Computed values

compound & space group & case & functional & remark & result & measured \\
\hline
Ge2InSbTe5 & P3m1 & uniaxial [11-20] strain of +0.5% & rev-vdW-DF2 & - & lattice constant a 4.243 Å; lattice constant c 17.19 Å; density 6.298 g/cm³; mean distance to the nearest neighbour 2.932 Å; shortest distance from In to its first shell of neighbours 2.931 Å; longest distance from In to its first shell of neighbours 3.137 Å & unstrained Ge2InSbTe5 (trigonal, P-3m1): density 6.4356 g/cm³ (X-ray density from lattice parameters) \\
WAs & I41md & in the TaAs lattice & DFT (PBEsol) & - & elastic constant C13 121.0 GPa; elastic constant C33 211.4 GPa; elastic constant C44 73.56 GPa & - \\
GeSiO4 & Cmmm & +3% shear strain between [010] and [100] & HSE06@PBE & - & computed smallest direct gap 4.649 eV & - \\
BiScO3 & P4mm & - & rev-vdW-DF2 & - & density 6.918 g/cm³; mean distance to the nearest neighbour 2.068 Å; lattice constant a 3.837 Å; lattice constant c 4.922 Å; mean distance from the Sc site to its 5 nearest neighbours 2.038 Å & - \\
ordered W0.5Mo0.5 & Cmmm & biaxially strained by -3.6% in the (001) plane & EAM (force field) & - & volume 15.2 Å³ per atom & - \\
ordered InP0.2As0.8 & I-4 & -3% strain along [100], no Poisson relaxation & PBE+D3(BJ) & - & energy relative to the unstrained cell 6.871 meV/atom; uniaxial stress, positive in tension -2.664 GPa & - \\
ordered Mg0.25Cd0.125Zn0.625Te & R3m & - & DFT (PBE) & - & hole mass (harmonic mean over directions) 0.342 m_e & - \\
ordered Ba0.5Sr0.5ZrO3 & Pmm2 & - & MACE-MPA-0 (machine-learned potential) & - & bulk modulus 143 GPa & - \\
CoAgCu6 & P4/mmm & -3% biaxial strain in the (001) plane & SevenNet-0 (machine-learned potential) & - & energy relative to the unstrained cell 8.380 meV/atom; mean in-plane stress, positive in tension -3.889 GPa & - \\
KRbGe2O3 & R-3m & - & MACE-MPA-0 (machine-learned potential) & without LO-TO splitting & highest zone-center phonon 690 cm⁻¹ & - \\
NbW2IrO8 & Cmmm & - & r2SCAN meta-GGA & doubtful: it includes the strain energy of another functional's geometry & formation energy -1.94 eV per atom & - \\
AlSbO4 & P3121 & biaxially strained by -3% in the (0001) plane & PET-OMAD-S (machine-learned potential) & - & energy relative to the unstrained cell 3.402 meV/atom; mean in-plane stress, positive in tension -1.236 GPa & - \\
ZrTi4N5 & I4/m & +2% biaxial strain in the (001) plane & r2SCAN meta-GGA & - & lattice constant a 6.963 Å; lattice constant c 4.298 Å; density 5.622 g/cm³; mean distance to the nearest neighbour 2.121 Å; shortest distance from Ti to its first shell of neighbours 2.115 Å; longest distance from Ti to its first shell of neighbours 2.240 Å & - \\
BaZnGeSb2 & P-6m2 & - & DFT-LDA & - & formation energy -0.23 eV per atom & - \\
CsPbI3 & Pm-3m & in the CsPbBr3 lattice & r2SCAN meta-GGA & - & computed band gap 0.91 eV & - \\
NbMnC & Pnc2 & uniaxial [001] strain of +2.4% & DFT (PBEsol) & - & density of states within about 0.4 eV of the Fermi level 0.665 states/eV per atom; spin polarisation near the Fermi level 17.77 %; largest spin moment on one atom 1.644 μB; energy relative to the unstrained cell 4.448 meV/atom; uniaxial stress, positive in tension 5.495 GPa & - \\
ordered Ti0.5Hf0.5S2 & P3m1 & - & PET-OMAD-S+D3(BJ) (machine-learned potential) & - & formation energy -1.56 eV per atom & - \\
Hf2ZrSiO8 & Pmm2 & in the Hf2ZrTiO8 lattice & HSEsol & - & computed band gap 2.79 eV & - \\
B2 ScPt & Pm-3m & - & r2SCAN meta-GGA & - & longitudinal speed of sound in a polycrystal 4.355 km/s; transverse speed of sound in a polycrystal 2.050 km/s; elastic Debye temperature 263.0 K & Debye temperature 227 K (CsCl type, calorimetric, extrapolated to 0 K) \\
calcite CaCO3 & R-3c & +1.5% shear strain between [1-100] and [0001] & r2SCAN meta-GGA & doubtful & hole mass (harmonic mean over directions) 2.639 m_e & - \\
SnMgO2 & P4mm & - & DFT (PBEsol) & - & computed smallest direct gap 1.775 eV & - \\
RuFe4B2Si & I4/mcm & - & DFT (PBE) & - & largest spin moment on one atom 1.850 μB & - \\
LiGaSe2 & Cm & - & PET-OMat-S+D3(BJ) (machine-learned potential) & - & volume 22.7 Å³ per atom & LiGaSe2 (Pna21): volume 22.98 Å³/atom (diffraction) \\
AuScSTe & R3m & - & PET-OMAD-S (machine-learned potential) & - & volume 25.9 Å³ per atom & - \\